Calculated properties

compound; space group; system; functional; remark; result; measured
triclinic In2Si2S3O3; P1; +2% uniaxial strain along [001]; B3PW91; -; calculated direct band gap 3.275 eV; -
HfS; P63/mmc; -; r2SCAN meta-GGA; -; volume per atom 17.0 Å3/atom; -
cubic CdPdTi6; Pm-3; -; r2SCAN meta-GGA; -; bulk resistivity at room temperature 67.5 μΩ-cm; -
orthorhombic AlGaInN3; Cmc21; -; DFT (PBEsol); without LO-TO splitting; highest phonon wavenumber at q = 0 (without LO–TO splitting) 718 1/cm; -
SrMgBr2; R-3m; -; r2SCAN meta-GGA; -; directionally averaged hole effective mass (harmonic mean) 0.408 m₀; -
tetragonal In5P2As2Sb; I-4m2; -; r2SCAN meta-GGA; -; formation energy per atom -0.33 eV atom⁻¹; -
cubic LaMg4Ba; F-43m; -; DFT (PBEsol); -; B0 30 GPa; -
monoclinic GaInSe2I2; Cm; -0.75% biaxial strain in the (010) plane; r2SCAN+D3(BJ); -; "cell length a 15.23 angstrom; b lattice parameter 4.038 angstrom; c 7.262 angstrom; crystal density 4.989 g cm⁻³; average nearest-neighbor distance 2.542 angstrom; shortest bond length from In to its first coordination sphere 2.617 angstrom"; -
monoclinic ScLuO4; Cm; -; DFT (PBEsol); doubtful; electron band mass 4.27 m₀; -
trigonal TiHf3Se5Te3; P3m1; at 4 GPa; DFT-LDA; -; volume per atom 22.0 Å3/atom; -
CaAl3; Fm-3m; -; r2SCAN meta-GGA; -; volume per atom 20.1 Å3/atom; -
monoclinic AuAgNa2F4; Pm; -; DFT (PBEsol); -; "crystal density 6.434 g cm⁻³; average nearest-neighbor distance 2.214 angstrom; cell length a 4.412 angstrom; b lattice parameter 3.212 angstrom; c 8.044 angstrom; conventional unit cell angle β 104.9 degrees"; -
trigonal Hg5ZnS2Te4; P3m1; -; DFT (PBEsol); without LO-TO splitting; highest phonon wavenumber at q = 0 (without LO–TO splitting) 261 1/cm; -
PbGaAlO4; P4/nbm; -; DFT (PBEsol); without LO-TO splitting; highest phonon wavenumber at q = 0 (without LO–TO splitting) 762 1/cm; -
Mn2SnTe4; Cmmm; -; r2SCAN meta-GGA; not the ground state; lowest zone-center optical phonon frequency (negative if imaginary) 48.24 1/cm; -
rhombohedral BiNa2KBr6; R3; -; MACE-MPA-0 (machine-learned potential); -; lowest zone-center optical phonon frequency (negative if imaginary) 40.10 1/cm; -
hexagonal ZrScN; P-6m2; -1.5% biaxial strain in the (11-20) plane; DFT (PBEsol); -; lowest zone-center optical phonon frequency (negative if imaginary) 46.74 1/cm; -
rhombohedral Ga3RuCaLi; R3m; +1.5% biaxial strain in the (0001) plane, other dimensions held; DFT (PBEsol); -; lowest zone-center optical phonon frequency (negative if imaginary) 105.3 1/cm; -
tetragonal Sc4La; I4/mmm; +2.4% uniaxial strain along [001]; DFT-LDA; -; DOS near EF (about ±0.2 eV) 1.855 states/eV per atom; -
orthorhombic RuV; Cmmm; -; DFT (PBEsol); without LO-TO splitting; highest phonon wavenumber at q = 0 (without LO–TO splitting) 272 1/cm; -
orthorhombic Cu2SiS3; Cmc21; -; PBE0-1/3; -; calculated direct band gap 4.166 eV; Cu2SiS3 (Cc): band gap 2.56 eV (powder)
Al2AsSb; Pmm2; -; TASK; -; electron band mass 0.30 m₀; -
BaMgGeSe4; P4/nbm; -; r2SCAN meta-GGA; -; "lowest zone-center optical phonon frequency (negative if imaginary) 32.70 1/cm; mean high-frequency relative permittivity 4.583; static refractive index n(0) averaged over directions 2.141; refractive index difference ne − no 0.007"; -
monoclinic Al2Ga2As3Sb; C2; -3% biaxial strain in the (001) plane; PET-OMAD-S+D3(BJ) (machine-learned potential); -; "E_strain 15.79 meV atom⁻¹; mean in-plane stress (negative in compression) -3.643 GPa"; -
SnCl3Br; Pmn21; at 4.5 GPa; r2SCAN+D3(BJ); -; lowest zone-center optical phonon frequency (negative if imaginary) 44.94 1/cm; -
h-boron nitride; P63/mmc; +2.4% uniaxial strain along [1-100]; GW (G₀W₀@HSE06); -; calculated direct band gap 6.756 eV; BN (hexagonal (layered), P63/mmc): smallest direct gap 6.42 eV (film, 300 K, photocurrent excitation spectroscopy)
monoclinic WSeTe; C2/m; -1% biaxial strain in the (100) plane; rVV10; -; volume per atom 24.4 Å3/atom; -
cubic Cu2Ge; Fm-3m; -; r2SCAN meta-GGA; without LO-TO splitting; highest phonon wavenumber at q = 0 (without LO–TO splitting) 226 1/cm; -
Zr6Ti4AgAu; I4/mmm; -; DFT (PBEsol); -; lowest zone-center optical phonon frequency (negative if imaginary) 70.43 1/cm; -
TiSe2; P63mc; -0.8% biaxial strain in the (0001) plane; DFT-LDA; -; volume per atom 20.0 Å3/atom; unstrained TiSe2 (P-3m1): volume 21.60 Å³/atom (diffraction)
monoclinic Sc3K3Se2STe3; Cm; -0.8% uniaxial strain along [100]; HISS; -; calculated direct band gap 2.720 eV; -
rhombohedral AlGaSe3; R3c; -; DFT (PBEsol); -; volume per atom 20.8 Å3/atom; -